First-principles data

NbO2 (space group I4_1/amd, no. 141), -1% (001) biaxial strain
functional: RPBE
density of states within about 0.2 eV of the Fermi level: 0.249 states/eV per atom
energy relative to the unstrained cell: 4.566 meV/atom
mean in-plane stress, positive in tension: -6.705 GPa

EuZrO2Cl2 (space group P4mm, no. 99)
functional: MACE-MPA-0 (machine-learned potential)
remark: without LO-TO splitting
highest zone-center phonon: 509 cm-1

TiS2 (space group P-3m1, no. 164), -1.5% (0001) biaxial strain
functional: PBE+D3(BJ)
density of states within about 0.2 eV of the Fermi level: 0.202 states/eV per atom
mean Fermi velocity: 3.716 10⁵ m/s
energy relative to the unstrained cell: 5.230 meV/atom
mean in-plane stress, positive in tension: -2.674 GPa

cubic perovskite SrFeO3 (space group Pm-3m), spins alternating (110) planes
functional: PBEsol
magnetic moment: 0.00 μB/atom
experiment: SrFeO3 (Pm-3m): saturation moment per atom 0.7 μB (in a saturating field, 4 K, pulsed-field magnetization along [111])